Simulation summary

Crystal & Symmetry & System & observed & Method & Result \\
\hline
NbWCN & #156 & titanium incorporated on the niobium sublattice (site 3 of 3), 16.7% Ti-doped & - & DFT-PBE & a 2.960 Å; c 17.15 Å; average distance from the impurity site to the 6 nearest atoms 2.236 Å; change in cell volume per atom -0.605 % \\
ordered In0.25Ga0.75Sb & #215 & - & - & DFT-r2SCAN & a 6.243 Å \\
TiNbSi4 & F222 & W substituting for Nb, 1 in 6 & - & DFT-PBEsol & a 4.766 Å; cell parameter along the b axis 8.246 Å; c 8.571 Å; average distance from the impurity site to the 10 nearest atoms 2.667 Å; change in cell volume per atom -0.680 % \\
B3 zinc oxide & - & - & a = 4.463 Å (zinc blende); ZnO (hexagonal (6mm), P63mc): density = 5.68 g/cm³ (single crystal) & DFT-PBE & a 4.618 Å; volumetric mass density 5.488 g/cm³; average distance from each atom to its closest neighbor 2.000 Å; average distance from Zn to its 4 nearest neighbors 2.000 Å \\
SnSi4Ge5 & Cm & B substituting for Si (site 1 of 4), 1 in 12 & - & DFT-PBEsol & a 13.10 Å; cell parameter along the b axis 3.937 Å; c 9.695 Å; average distance from the impurity site to the 4 nearest atoms 2.123 Å; change in cell volume per atom -2.917 % \\
SnPbSTe & #160 & - & - & DFT-PBE & a 4.388 Å; c 21.64 Å \\
In2GaP2As & #8 & - & - & DFT-PBE & a 18.14 Å; cell parameter along the b axis 4.156 Å; c 8.329 Å; volumetric mass density 4.740 g/cm³; average distance from each atom to its closest neighbor 2.487 Å; β (conventional cell) 103.2 degrees \\
InAlPSb & #160 & - & - & DFT-PBE & a 4.314 Å; c 21.00 Å; volumetric mass density 4.334 g/cm³; average distance from each atom to its closest neighbor 2.510 Å; average distance from Sb to its 4 nearest neighbors 2.712 Å \\
Pb3SeTe2 & #164 & - & - & DFT-PBE & a 4.560 Å; c 11.18 Å; volumetric mass density 7.881 g/cm³; average distance from each atom to its closest neighbor 3.204 Å; minimum atomic pair distance r_min 3.138 Å \\
rock-salt nickel oxide & - & - & a = 4.18 Å (NaCl type, phase in directionally solidified NiO-Gd2O3 eutectic, X-ray diffraction), density = 6793 kg/m³ (NaCl type) & DFT-PBEsol & a 4.101 Å; volumetric mass density 7.194 g/cm³; average distance from each atom to its closest neighbor 2.050 Å; minimum atomic pair distance r_min 2.050 Å \\
calcium nitride hydride & #164 & silicon incorporated on the nitrogen sublattice, 1 of 9 replaced & - & DFT-PBE & a 3.574 Å; c 6.298 Å; average distance from the impurity site to the 6 nearest atoms 2.723 Å; change in cell volume per atom 6.133 % \\
Ni3Cu3Sb2 & #115 & silicon incorporated on the antimony sublattice (next to 4 Cu and 8 Ni), 12.5% Si-doped & - & DFT-PBEsol & a 3.711 Å; c 7.504 Å; average distance from the impurity site to the 12 nearest atoms 2.539 Å; change in cell volume per atom -1.917 % \\
CsCl-type MnV & - & indium incorporated on the vanadium sublattice, 1 of 16 replaced & - & DFT-PBEsol & a 2.853 Å; average distance from the impurity site to the 8 nearest atoms 2.572 Å; change in cell volume per atom 1.835 % \\
antimony telluride & #166 & - & a = 4.264, c = 30.458 Å, density = 6.488 g/cm³ & PBE+D3(BJ) & a 4.274 Å; c 29.82 Å; volumetric mass density 6.614 g/cm³; average distance from each atom to its closest neighbor 3.035 Å; mean interlayer spacing ⟨d⟩ 9.940 Å \\
VCo2NiSi2 & Pmn21 & - & - & DFT-PBE & a 3.638 Å; cell parameter along the b axis 5.671 Å; c 6.839 Å; volumetric mass density 6.678 g/cm³; average distance from each atom to its closest neighbor 2.324 Å; minimum atomic pair distance r_min 2.235 Å \\
zinc-blende cadmium telluride & #216 & - & a = 6.48 Å (zincblende, 300 K), density = 5.86 g/cm³ (300 K) & DFT-PBE & a 6.618 Å; volumetric mass density 5.500 g/cm³; average distance from each atom to its closest neighbor 2.866 Å; average distance from Te to its 4 nearest neighbors 2.866 Å \\
SnSi5 & #119 & - & - & DFT-PBEsol & a 3.963 Å; c 16.93 Å \\
ordered Hf0.5Ti0.5O2 & #51 & palladium incorporated on the titanium sublattice, 1 of 4 replaced & - & DFT-r2SCAN & a 3.914 Å; cell parameter along the b axis 3.908 Å; c 9.977 Å; average distance from the impurity site to the 6 nearest atoms 2.008 Å; change in cell volume per atom 0.570 % \\
Pb2SnI6 & #164 & - & - & PBE+D3(BJ) & a 4.528 Å; c 20.92 Å \\
KSrCO3F & Amm2 & under +2% of biaxial strain in the (11-20) plane & - & DFT-PBE & a 4.862 Å; cell parameter along the b axis 5.244 Å; c 9.411 Å \\
TiMo2 & #69 & - & - & DFT-PBEsol & a 3.118 Å; cell parameter along the b axis 4.517 Å; c 13.12 Å \\
RuCuAl2 & #123 & - & - & DFT-PBEsol & a 3.040 Å; c 5.657 Å; volumetric mass density 6.944 g/cm³; average distance from each atom to its closest neighbor 2.562 Å; minimum atomic pair distance r_min 2.550 Å \\
HfMoSe2Te2 & - & sheet & - & DFT-PBEsol & a 3.555 Å; cell parameter along the b axis 6.111 Å; average distance from each atom to its closest neighbor 2.629 Å; distance between the outermost atomic planes 3.557 Å; average distance from Mo to its 6 nearest neighbors 2.658 Å \\
NaPd3O4 & #223 & - & a = 5.648 Å (cubic NaPt3O4 type, powder, diffraction) & DFT-PBE & a 5.728 Å \\